DFT results

- AgCoCu2 (space group No. 139): EAM (force field) (remark: not the ground state) c44 50.59 GPa, highest Gamma-point phonon wavenumber of the calculated cell 238.9 cm-1
- 2H-Se2W: PET-OMat-S+D3(BJ) (machine-learned potential) c44 16.69 GPa, isotropic Poisson ratio (VRH) 0.233; vs experimental value: Se2W (2H, P63/mmc): C44 18.6 GPa (few layers, 300 K, Raman spectroscopy with linear chain analysis)
- Co2Cu4NiPt (space group No. 99), 1/1 SL: EAM (force field) c44 86.74 GPa, isotropic Poisson ratio (VRH) 0.324, polycrystalline P-wave velocity 4.372 km s⁻¹, isotropic aggregate VS 2.232 km s⁻¹, Debye temperature from elastic wave velocities 327.0 K
- C2HfN2TiV2 (space group No. 123), 1/1 SL: PET-OMat-S (machine-learned potential) c44 167.4 GPa, isotropic Poisson ratio (VRH) 0.226, polycrystalline P-wave velocity 8.042 km s⁻¹, isotropic aggregate VS 4.787 km s⁻¹, Debye temperature from elastic wave velocities 728.6 K